First-principles data

- Bi7SbSe12 (Pm, monoclinic): r²SCAN+D3(BJ) hole effective mass (harmonic mean over directions) 1.282 m0
- pyrite-type zinc peroxide: GGA-PBEsol bulk elastic modulus 159 GPa; vs measured: ZnO2 (Pa-3): bulk modulus 174 GPa (nanostructure, compression to 36 GPa at room temperature)
- CuMo4Ti (F-43m, cubic): HSE N(E) within ~0.2 eV of EF 0.870 states/eV per atom
- BaSrHf2O6 (Fm-3m): GGA-PBEsol (remark: doubtful) hole effective mass (harmonic mean over directions) 1.214 m0
- Nb2S2Se8W3 (P3m1, trigonal): rev-vdW-DF2 formation energy from the elements -0.6 eV per atom
- ZnGaNO (Pca21), +1.5% uniaxial strain along [100]: HSE calculated electronic band gap 2.6 eV
- Ag3BiSe4 (Pmm2, orthorhombic): SevenNet-0 (machine-learned potential) average volume per atom 29 Å^3/atom
- Mo3Cr2 (P4/mmm): BEEF-vdW (remark: doubtful: it includes the strain energy of another functional's geometry) formation energy from the elements 0.1 eV per atom
- Ta (Pm-3n): SevenNet-l3i5 (machine-learned potential) bulk elastic modulus 178 GPa; vs measured: Ta (bcc, Im-3m): bulk modulus 196.3 GPa (polycrystal, 298 K)
- Sn2P3O10 (Cm): r²SCAN formation energy from the elements -2.1 eV per atom
- MgO3Sn2 (P4mm, tetragonal): HSE06+D3(BJ) calculated electronic band gap 1.9 eV
- CoNi3GeSi3 (Pm): r²SCAN crystal density 6.710 g/cm3, average nearest-neighbour interatomic distance 2.273 angstrom, lattice constant a 5.198 angstrom, cell parameter along the b axis 3.258 angstrom, c-axis lattice parameter 5.727 angstrom, lattice angle β of the conventional cell 90.20 °